Simulation summary

r2SCAN+rVV10 gives a (10-14)-oriented surface of thallium antimony telluride (TlSbTe2) [#166] a valence band maximum below the vacuum level of 4.6 eV.

r2SCAN, with HSE06's ε∞ gives Mn2MgCaO4 [#31] a maximum zone-center phonon frequency with LO-TO splitting of 633 cm^-1.

HSE06 without spin-orbit coupling, at 300 K predicts that CuTeBr [P4122] (carriers: electrons) has a conduction-band density of states mass from HSE06 neglecting spin-orbit interaction of 1.52 m_e.

r2SCAN meta-GGA predicts that zircon-type ZrSiO4 has a bulk elastic modulus of 226 GPa. In experiments on it, the bulk modulus is 227 GPa (zircon, tetragonal, single crystal, high-pressure single-crystal XRD).

r2SCAN meta-GGA predicts that TaAlZn2N4 [#82] (temperature: 500, grain: 100) has a κL along the highest-κ direction at 500 K (r2SCAN, BTE) of 24.99 W/m-K, an isotope-pure κph at T = 500 K, averaged over directions (BTE, r2SCAN) of 24.89 W/m-K, a four-phonon scattering fraction for heat-carrying modes at 500 K from the Boltzmann transport equation with r2SCAN of 9.0 %, a phonon mean free path at 50% cumulative lattice thermal conductivity at 500 K (BTE, r2SCAN) of 130.2 nm, a κ_lat along the a axis at 500 K from the phonon Boltzmann equation in r2SCAN of 24.21 W/m-K and a lattice thermal cond. κ_latt ∥ b (T = 500 K, r2SCAN, Boltzmann eq.) of 24.21 W/m-K.

r2SCAN meta-GGA predicts that CrVO4-type InPO4 [Cmcm] has a formation energy per atom of -2.3 eV atom⁻¹.

r2SCAN meta-GGA gives antiperovskite Sc3InB [Pm-3m] (no spin) a formation energy per atom of -0.5 eV atom⁻¹.

r2SCAN meta-GGA predicts that Os4ThAs10P2 [#12] (temperature: 300) has a κph ∥ c (300 K, BTE, r2SCAN) of 5.31 W/m-K.

r2SCAN meta-GGA gives Ca2Rb10O7 [#1] a magnetization M of 0.0 μB per atom.

r2SCAN meta-GGA gives TiMg2O3 [#166] a formation energy per atom of -2.9 eV atom⁻¹.

r2SCAN+U predicts that TiNiNa2O4 [#13] has a crystal density of 4.30 g cm⁻³ and an energy relative to the most stable decomposition products of -6 meV per atom. When TiNiNa2O4 (NaFeO2 type, R-3m) is measured, the density is 4.29 g/cm³ (X-ray density).

revTPSS gives HgMg2 [#129] a mean atomic volume of 22 Å³ per atom. In experiments on HgMg2 (Pnma), the volume is 21.05 Å³/atom (diffraction).

r2SCAN meta-GGA gives Ti2CdO5 [#63] a shear modulus G of 52 GPa and a modulus of elasticity of 142 GPa.

r2SCAN meta-GGA gives SnTiO4 [#35] a formation energy per atom of -2.6 eV atom⁻¹.

r2SCAN+rVV10 predicts that Na3WSb3Te2O18 [P3] has a mean atomic volume of 12 Å³ per atom.

QSGW gives HfOS [P4/nmm] a smallest direct gap from quasiparticle self-consistent GW of 2.55 eV.

r2SCAN meta-GGA gives Be2BO3F [#155] a magnetization M of 0.0 μB per atom.

HSE06 hybrid DFT gives Al3AgAs2Se2 [#115] a κph at 300 K along the most thermally conductive direction, from the BTE at the HSE06 level of 4.17 W/m-K.

r2SCAN meta-GGA gives AlCu2Ni2Lu [#65] a formation energy per atom of -0.4 eV atom⁻¹.

r2SCAN meta-GGA predicts that rubidium dimolybdate (Rb2Mo2O7) [#64] has a magnetization M of 0.0 μB per atom.

r2SCAN meta-GGA gives TaScBe2O6 [#148] a degree of cancellation of the positive thermal expansivity contribution by negative-γ phonon modes at T = 300 K (r2SCAN meta-GGA) of 1 % and an αV/3 at 300 K (r2SCAN, full QHA) of 3.7 10⁻⁶/K.

r2SCAN meta-GGA predicts that HfAuSn [F-43m] has a mean atomic volume of 23 Å³ per atom.

Boltzmann equation in the hybrid HSE06 predicts that chromium(II) fluoride (CrF2) [#14] (temperature: 300) (remark: without scattering by spins) has an orientationally averaged κph at T = 300 K from the BTE with HSE06 force constants of 5.52 W/m-K, a smallest eigenvalue of κ_lat (HSE06, phonon BTE, T = 300 K) of 2.00 W/m-K and a max-to-min anisotropy ratio of the phonon thermal conductivity at 300 K from HSE06 BTE calculations of 4.88.

r2SCAN+rVV10 predicts that K3Na3Bi2 [P4/nmm] has a crystal density of 3.93 g cm⁻³, an energy relative to the most stable decomposition products of 7 meV per atom and an atomisation energy per atom of 1.93 eV atom⁻¹.

r2SCAN meta-GGA predicts that Mn5Zn6Ge3N14 [#1] has a shear modulus G of 70 GPa and a modulus of elasticity of 185 GPa.

r2SCAN meta-GGA gives Cu21OTe16 [Pm] a plasma frequency anisotropy ωp,mid/ωp,max along the principal axes of 0.89, a solar-weighted absorptance of a planar surface of 52 %, a daylight transmittance at a film thickness of 10 nm of 58 %, a plasmonic figure of merit −ε′/ε″ at 633 nm of 0.00, a 633 nm reflectivity of 24 % and a difference in %R between polarizations (λ = 633 nm) of 7 points.

r2SCAN meta-GGA gives TiCa2O3 [#71] a calculated bandgap energy of 0.0 eV.

r2SCAN meta-GGA predicts that a (331)-oriented surface of ordered ZnTe0.125Se0.875 [#216] has a surface energy per unit area of 0.5 J/m2.

r2SCAN meta-GGA predicts that PdHo2BaO5 [#127] has a shear modulus G of 73 GPa and a modulus of elasticity of 189 GPa.

r2SCAN meta-GGA predicts that AlMgLi5Si [#160] has a crystal density of 1.43 g cm⁻³, an atomisation energy per atom of 2.40 eV atom⁻¹ and a N(EF) of 0.27 per eV per atom.

r2SCAN with independent particles and HSE06's gap, at long wavelengths gives ScHgCsSe3 [#156] (gap: HSE06, wavelength: 2000, thickness: 500) a long-wavelength refractive index (IPA) of 2.58 and a Δn(ω→0) in the IPA of 0.002.

phonons at Γ and the response to a field (r2SCAN+rVV10) gives Sn3GeSe4 [Pm] (temperature: 900, bands: hse06, carriers: electrons, doping: 19) an εs (AMSET input) of 28.6 and an effective polar phonon frequency in energy units of 21 meV.